DFT results

According to r²SCAN+D4, NbSeI3 (space group C2/c) has an enthalpy of formation of -0.64 eV atom⁻¹.
At the DFT-PBE level, AgCuS (silver copper sulfide) (space group Cmcm) shows a net magnetic moment μ of 0.00 Bohr magnetons per atom.
According to DFT-r2SCAN, CeSi2 (space group P6/mmm) has a net magnetic moment μ of 0.00 Bohr magnetons per atom.
According to DFT-r2SCAN, lutetium iron silicide (LuFeSi) (space group Pnma) (no spin) has a density of 9.22 g/cm3, a cohesive energy of the solid of 5.00 eV atom⁻¹ and a DOS at E_F of 1.122 per eV per atom.
According to DFT-PBE, Cs6Te2S (space group Immm) has a net magnetic moment μ of 0.00 Bohr magnetons per atom.
According to DFT-r2SCAN, LaRhAsO (space group P4/nmm) (remark: the magnetic order is undecided) has a maximum local moment m_max of 0.27 μ_B, a magnetisation μ_0M of 0.00 T, an absolute DOS spin polarization at E_F of 0.0 % and a FM stabilisation energy against the most favourable competing order of -5 meV per magnetic atom.
According to r²SCAN+D4, (H2S2)(Br2) (space group P-1) has an atomic volume of 20.8 A^3/atom.
According to DFT-r2SCAN, lithium barium plutonium oxide (LiBa2PuO6) (space group Fm-3m) has a calculated bandgap energy of 2.08 eV.
According to r²SCAN+D4, 2H-molybdenum diselenide (space group P63/mmc) has an atomic volume of 21.1 A^3/atom.
At the r²SCAN+U level, ZnNi2(BO3)2 (space group Pnnm) shows an atomic volume of 9.2 A^3/atom.
According to DFT-r2SCAN, ordered Sr0.5Ca0.5MgSi (space group P21/m) has an atomic volume of 24.0 A^3/atom.
According to r²SCAN+rVV10, Y2Bi4Se9 (space group C2/m) has a density of 6.58 g/cm3, a decomposition energy (negative if stable) of 22 meV atom⁻¹ and a cohesive energy of the solid of 3.88 eV atom⁻¹.
According to DFT-r2SCAN, LaLuF6 (space group C2/m) has a net magnetic moment μ of 0.00 Bohr magnetons per atom.
According to r²SCAN+U, Rb2MnOF4 (space group P4/mmm) has an enthalpy of formation of -2.70 eV atom⁻¹.
At the DFT-r2SCAN level, calcium manganese silicide (CaMn2Si2) (space group I4/mmm) shows a maximum local moment m_max of 3.47 μ_B, a magnetisation μ_0M of 0.00 T, an absolute DOS spin polarization at E_F of 0.0 % and a FM stabilisation energy against the most favourable competing order of -191 meV per magnetic atom.
According to DFT-HSE06, M-dysprosium tantalate (remark: 4f levels left out) has a calculated bandgap energy of 5.73 eV.
At the DFT-PBE level, yttrium titanium vanadium oxide (Y2TiVO6) (space group P21/c) shows an atomic volume of 11.5 A^3/atom.
At the DFT-HSE06 level, orthorhombic germanium monosulfide (space group Pnma) shows a calculated min. direct gap of 0.69 eV. As measured, it has a smallest direct gap of 1.6 eV (single crystal, room-temperature absorption).
According to DFT-r2SCAN, cesium lithium chromium telluride (Cs2Li3CrTe4) (space group Ibam) has a density of 4.26 g/cm3, a decomposition energy (negative if stable) of 37 meV atom⁻¹, a cohesive energy of the solid of 2.89 eV atom⁻¹ and a DOS at E_F of 0.37 per eV per atom.
According to DFT-r2SCAN, YbZn2Al2 intermetallic (space group I4/mmm) has a calculated bandgap energy of 0.00 eV.
At the DFT-r2SCAN level, Li2CoO2 (space group P-4m2) shows a net magnetic moment μ of 0.00 Bohr magnetons per atom.
According to DFT-HSE06, vacancy-ordered double perovskite rubidium hexabromostannate has a calculated min. direct gap of 2.18 eV.
At the a learned potential, on a structure that the potential relaxed and DFT didn't level, cesium palladium gold oxide (Cs3PdAuO4) (space group P1) shows a V_MLIP (MLIP-relaxed geometry, not DFT-relaxed) of 24.00 A^3/atom, a MLIP formation energy (MLIP-relaxed structure, no DFT relaxation) of -1.001 eV atom⁻¹ and a MLIP energy above competing phases (MLIP-relaxed structure, no DFT relaxation) of 46 meV atom⁻¹.
At the DFT-PBE level, magnesium iridium antimonide (MgIrSb) (space group F-43m) shows an atomic volume of 20.6 A^3/atom.
According to DFT-r2SCAN, lithium manganese palladium nitride (LiMn2PdN) (space group P4/mmm) has a density of 6.56 g/cm3, a decomposition energy (negative if stable) of 17 meV atom⁻¹, a cohesive energy of the solid of 3.96 eV atom⁻¹ and a DOS at E_F of 0.12 per eV per atom.
According to DFT-r2SCAN, cesium rubidium telluride (CsRbTe) (space group Pnma) has a density of 3.86 g/cm3, a decomposition energy (negative if stable) of -18 meV atom⁻¹ and a cohesive energy of the solid of 2.47 eV atom⁻¹.
At the DFT-r2SCAN level, BaMg(CO3)2 (space group R-3m) shows an enthalpy of formation of -2.33 eV atom⁻¹. When it is measured, the formation enthalpy is -2351 kJ/mol, or -2.437 eV/atom (powder, 298.15 K, temperature dependence of the solubility product).
According to DFT-r2SCAN, LiZrRhPb intermetallic (space group F-43m) has an enthalpy of formation of -0.33 eV atom⁻¹.
At the DFT-PBEsol level, orthorhombic perovskite EuHfO3 shows a f → unoccupied band transition energy within Hubbard-I of 2.7 eV.
According to r²SCAN+U, FeZrSbO6 (space group P312) has an atomic volume of 11.6 A^3/atom.
According to r²SCAN+rVV10, Cr2CClF (space group P3m1) has a density of 4.49 g/cm3, a decomposition energy (negative if stable) of 54 meV atom⁻¹ and a cohesive energy of the solid of 4.71 eV atom⁻¹.
At the r²SCAN+U level, CoCrVO7 (space group P-1) shows a maximum local moment m_max of 2.83 μ_B, a magnetisation μ_0M of 0.00 T and a FM stabilisation energy against the most favourable competing order of -2 meV per magnetic atom.